Simulation summary

Task: estimate the r²SCAN with HSE06 band edges result for the point defect Hᵢ in YCo₃O₆ (C2/m) (chemical potentials set by the host's decomposition products).
Answer: defect formation energy of the +1 charge state for E_F at the valence band edge -0.37 eV

Experimentally, Cr3AsN (I4/mcm) has a volume of 11.59 Å³/atom (diffraction).
Task: estimate the r2SCAN result for Cr3AsN (I4/mcm).
Answer: volume 11.9 Å3/atom

Task: estimate the DD-RSH-CAM result for the point defect Zr(Sc) in CuScS₂ (P3m1).
Answer: (+/0) level relative to the valence band maximum 1.76 eV, (+/0) level's depth below the conduction band minimum 0.51 eV, (0/-) level relative to the valence band maximum 2.21 eV and (0/-) level's depth below the conduction band minimum 0.06 eV

Q: What does r2SCAN give for a neutral Cu vacancy in Cu2ZrSn (P63/mmc) (Cu-rich)?
A: The ΔE_f without atomic relaxation is 0.44 eV and the change in total magnetic moment is 0.0 Bohr magnetons.

Task: estimate the HSE06 result for the (Ti(Al)–Zr(Al)) defect complex in wurtzite AlN (P6₃mc).
Answer: binding energy (positive = bound) for Ti(Al)⁺ + Zr(Al)⁺ ⇌ (Ti(Al)-Zr(Al))²⁺ -0.51 eV, binding energy (positive = bound) for Ti(Al)⁰ + Zr(Al)⁺ ⇌ (Ti(Al)-Zr(Al))⁺ 0.24 eV, binding energy (positive = bound) for Ti(Al)⁰ + Zr(Al)⁰ ⇌ (Ti(Al)-Zr(Al))⁰ 0.75 eV, binding energy (positive = bound) for Ti(Al)⁻ + Zr(Al)⁰ ⇌ (Ti(Al)-Zr(Al))⁻ 0.97 eV and binding energy (positive = bound) for Ti(Al)⁻ + Zr(Al)⁻ ⇌ (Ti(Al)-Zr(Al))²⁻ 0.71 eV

Task: estimate the HSE06 result for the (10-14) facet of GaAl₃O₆ (R-3) (terminated by 4 O, with GaAl₃ beneath, from the bulk band edges).
Answer: VBM depth below vacuum 7.98 eV

Q: What does DD-RSH-CAM give for the point defect Al(Zn) in HgZn₃Se₄ (Pmn2₁) (Wyck. 2a, frac. coords. 0 0.83 0.49)?
A: The (+/0) level relative to the valence band maximum is 2.19 eV and the (+/0) level's depth below the conduction band minimum is 0.01 eV.

Task: estimate the r2SCAN result for the (110) facet of Fe₃O₄ (Imma) (terminated by half a layer of Fe, with Fe₂O₄ beneath).
Answer: shift of the outer Fe atoms toward the vacuum, relative to the slab midplane -0.41 Å

Q: What does r²SCAN+rVV10 give for a random alloy of Pb0.933Cu0.067S (Fm-3m) (remark: The cell didn't keep the structure that is given, since its atoms moved up to 1.3 Å from their sites, so its values are those of a distorted form)?
A: The volume is 25.8 Å3/atom.

Q: What does r²SCAN with HSE06 band edges give for scheelite-type LaAsO₄?
A: The p-type Fermi-level pinning energy relative to the valence band maximum is 1.53 eV and the n-type pinning energy below the conduction band minimum is 1.55 eV.

Task: estimate the r²SCAN with HSE06 band edges result for the point defect P(Ge) in Ge₅Si₁₁ (Cm) (Wyck. 2a, frac. coords. 0.53 0 0.61).
Answer: (+/0) level relative to the valence band maximum 1.02 eV and (+/0) level's depth below the conduction band minimum 0.03 eV

Q: What does HSE06 give for the (001) facet of Mg₂AuAlSe₄ (I-42m) (terminated by half a layer of Mg, with 2 Se beneath, from the bulk band edges)?
A: The EA is 4.80 eV.

Q: What does r²SCAN+rVV10 give for the (01-1) facet of C₁₂H₁₂Br₂N₂Zn (P-1) (Br-terminated, with H, H (out of 3 H), half a layer of C, C, ZnH (out of ZnCH₂), N, H, CBr, CH₂ (out of CH₃) and 2 C beneath, from the bulk band edges)?
A: The EA is 3.15 eV.

Task: estimate the HSE06 result for the (10-1) facet of Gd₂GeO₅ (P2₁/c) (O-terminated, with O and O beneath, from the bulk band edges).
Answer: VBM depth below vacuum 7.41 eV

Q: What does r²SCAN with HSE06 band edges give for the point defect Sᵢ in Zn₄SeS₃ (R3m) (at the chemical potential limit most favorable to the defect)?
A: The defect formation energy of the +2 charge state for E_F at the valence band edge is 2.53 eV, the defect formation energy of the +1 charge state for E_F at the valence band edge is 2.30 eV, the defect formation energy of the 0 charge state for E_F at the valence band edge is 2.49 eV and the defect formation energy of the -2 charge state for E_F at the valence band edge is 7.91 eV.

Q: What does r2SCAN give for the (110) facet of beta-Mo₂N (Mo₂N-terminated, with Mo₂N beneath)?
A: The specific surface energy is 2.78 J/m2.

Task: estimate the HSE06 result for the (010) facet of Rb₂S₅ (P2₁2₁2₁) (terminated by half a layer of Rb₂S₂, with S, S, S, RbS, RbS, S, S, S and Rb₂S₂ beneath, from the bulk band edges).
Answer: EA 2.27 eV

Q: What does HSE06 give for the (102) surface of BaV3O8 (P-1) (ending in half a plane of O over O, from the bulk band edges)?
A: The EA is 4.75 eV.

Q: What does PBE0 give for the (C(Al)–C(O)) defect complex in α-Al₂O₃ (R-3c) (remark: a level of C_Al–C_O may be missing)?
A: The (3+/0) level relative to the valence band maximum is 3.46 eV, the (0/-) level relative to the valence band maximum is 3.90 eV and the (-/3-) level relative to the valence band maximum is 6.12 eV.

Task: estimate the r²SCAN with HSE06 band edges result for the point defect Ge(Si) in α-quartz SiO₂ (P3₂21).
Answer: luminescence band width at 300 K for capture of a hole by the defect with charge -2 1.01 eV

Q: What does r²SCAN+rVV10 give for the (001) facet of Sr₃ScSb₃ (P2₁/c) (Sr-terminated, with Sb beneath)?
A: The shift of the outer Sr atoms toward the vacuum, relative to the slab midplane is -0.14 Å.

Q: What does r2SCAN give for the (101) facet of CaBi₂O₆ (P4₂/mnm) (terminated by half a layer of O, with half a layer of Ca, half a layer of O and BiO beneath)?
A: The specific surface energy is 1.03 J/m2.

Task: estimate the r²SCAN with HSE06 band edges result for the point defect Hᵢ in yavapaiite-type BaGe(PO₄)₂.
Answer: ZPL for capture of a valence-band hole (initial charge state -1) 4.12 eV, E_rel (h⁺ capture at q = -1) 2.61 eV, vertical emission energy for radiative hole capture by the -1 state 1.51 eV and luminescence band width at 300 K for capture of a hole by the defect with charge -1 1.00 eV

Measurements on BaSnSi3O9 (P-6c2) find a volume of 13.77 Å³/atom (diffraction).
Q: What does r2SCAN give for BaSnSi3O9 (P-6c2)?
A: The volume is 13.9 Å3/atom.